First-principles data

Task: estimate the DFT (LDA) result for Pb4S3O5 (No. 1).
Answer: V/N 17.4 Å³ per atom

Q: What does WC give for TiAuIn (F-43m) (+1% biaxial strain in the (001) plane)?
A: The V/N is 20.7 Å³ per atom.

Q: What does DFT-r2SCAN give for SrGaPO (No. 156)?
A: The V/N is 19.7 Å³ per atom.

Q: What does AM05 give for C15 NbCr2 (No. 227)?
A: The V/N is 13.4 Å³ per atom.
Experiment gives it a volume of 14.13 Å³/atom (diffraction).

Q: What does SevenNet-l3i5 (machine-learned potential) give for CsCl-type YAg?
A: The V/N is 24.4 Å³ per atom.
Measurements on YAg (Pm-3m) find a volume of 23.70 Å³/atom (diffraction).

Q: What does OFR2 give for ordered Ca2Se0.5S2.5 (No. 8)?
A: The V/N is 22.2 Å³ per atom.

Q: What does DFT-PBEsol give for ordered Hg0.5Cd0.5S0.5Se0.5 (No. 25)?
A: The V/N is 26.9 Å³ per atom.

Task: estimate the DFT-PBEsol result for MgHg2Zn3S6 (P3m1) (at 0.5 GPa).
Answer: V/N 21.5 Å³ per atom

Q: What does DFT-HSE06 give for cesium gold mercury telluride (CsAuHgTe2) (No. 67)?
A: The V/N is 39.0 Å³ per atom.

Task: estimate the GAM result for KPN2 (Fd-3m).
Answer: V/N 12.9 Å³ per atom

Task: estimate the DFT-r2SCAN result for MoAs2 (Fd-3m).
Answer: V/N 52.0 Å³ per atom
In the lab, MoAs2 (C2) shows a volume of 16.77 Å³/atom (diffraction).

Q: What does DFT-PBEsol give for intermetallic V4FeMo3 (No. 69)?
A: The V/N is 13.4 Å³ per atom.

Task: estimate the DFT-r2SCAN result for PdSe2 (palladium diselenide) (No. 61) (+1% [100] uniaxial strain).
Answer: V/N 20.2 Å³ per atom
When unstrained PdSe2 (Pbca) is measured, the volume is 21.20 Å³/atom (diffraction).

Q: What does DFT-r2SCAN give for In2YSi2 (I4/mmm)?
A: The V/N is 22.6 Å³ per atom.

Task: estimate the HISS+SOC result for WPt2 (I4/mmm).
Answer: V/N 15.2 Å³ per atom

Task: estimate the DFT-HSE06 result for ordered Sr0.5Ca0.5Y2Ag2Au (No. 44).
Answer: V/N 25.0 Å³ per atom